Computed values

orthorhombic Sr₄SnSiO₈ (F222) by r2SCAN meta-GGA → volume 16.5 Å³/atom
tetragonal SnTiO₃ by MACE-MPA-0 (machine-learned potential) → volume 14.7 Å³/atom
rhombohedral Li₂TiTeO₆ (R3) by MACE-MPA-0 (machine-learned potential) → volume 11.1 Å³/atom
triclinic Zn₂HgSe₃ (P1) by rev-vdW-DF2 → volume 22.7 Å³/atom
tetragonal MgZn₂SSe₂ (I-4m2) by HSE06 hybrid DFT → volume 23.0 Å³/atom
orthorhombic calcium orthoplumbate (Fmmm) by HSE06 hybrid DFT → volume 15.0 Å³/atom; vs experiment: Ca2PbO4 (Pbam): volume = 13.73 Å³/atom (diffraction)
tetragonal Pb₂TiSnO₆ (P4/mmm) by GAM → volume 13.5 Å³/atom
rhombohedral Ba₃Sr₃Ge₂O₂ (R-3m) by vdW-DF2 → volume 30.7 Å³/atom
orthorhombic RbBaBr₃ (Pmmn) by r2SCAN meta-GGA → volume 40.5 Å³/atom
cubic Cr₂FeAl (F-43m) by SevenNet-0 (machine-learned potential) → volume 12.0 Å³/atom
orthorhombic IrNiGe₂ (Pmc2₁) by DFT (PBEsol) → volume 14.3 Å³/atom
orthorhombic InGa₄PAs₄ (Imm2) by r2SCAN meta-GGA → volume 23.3 Å³/atom
orthorhombic ScHfZrTi₅ (Amm2) by MACE-MPA-0 (machine-learned potential) → volume 19.2 Å³/atom
CsKAl2Te4 (C2) by HSE06 hybrid DFT → volume 40.7 Å³/atom
orthorhombic Ba₃SrBi₄O₁₀ (Pmc2₁) by DFT (PBEsol) → volume 20.5 Å³/atom
Mg2Cd3Se4Te (Cm) by SevenNet-l3i5+D3(BJ) (machine-learned potential) → volume 28.9 Å³/atom
VPd7 (I4/mmm) by SevenNet-l3i5 (machine-learned potential) → volume 15.2 Å³/atom
monoclinic Er₂Zr₂O₇ (C2/m) by r2SCAN meta-GGA → volume 16.2 Å³/atom
triclinic Ca₃Bi₃As₂PSe₂S (P1) by MACE-MPA-0 (machine-learned potential) → volume 26.9 Å³/atom
monoclinic Sc₂IrNi₂Pt (C2/m) by DFT-LDA → volume 14.5 Å³/atom
orthorhombic Fr₄CuBr₃ (Cmmm) by HSE06 hybrid DFT → volume 53.3 Å³/atom
orthorhombic CsAu₂P (Cmcm) by r2SCAN meta-GGA → volume 31.6 Å³/atom
monoclinic La₈SiGe₇ (Cm) by HSE06 hybrid DFT → volume 26.8 Å³/atom
tetragonal HfVGa (P4/nmm) by PET-MAD-S 1.6 (machine-learned potential) → volume 16.7 Å³/atom